crystal; symmetry; system; theory; result; measured
Sr2Rh3Sn; R-3m, no. 166; Bi_Sn, 1 in every 4 substituted; r²SCAN; "lattice parameter a 5.804 Å; c lattice constant 12.81 Å; average distance from the dopant site to its 6 nearest neighbors 2.761 Å; atomic volume change ΔΩ/Ω0 0.875 %"; -
CaNbRh2; -; (110)-oriented film, ca. 9 Å thick, in the ordered crystal's own setting, outermost Ca sites occupied by Li; HSE; E_vac − EF 3.96 eV; -
La3RuIn; R3c, no. 161; Pb_In, 1 in every 6 substituted; LDA; mean density of states in a window of roughly ±0.4 eV centred on EF 0.849 states/eV per atom; -
ZrNi2Si2; P4/nmm; -; r²SCAN; volume per atom 13.5 Å3/atom; ZrNi2Si2 (I4/mmm): volume = 13.61 Å³/atom (diffraction)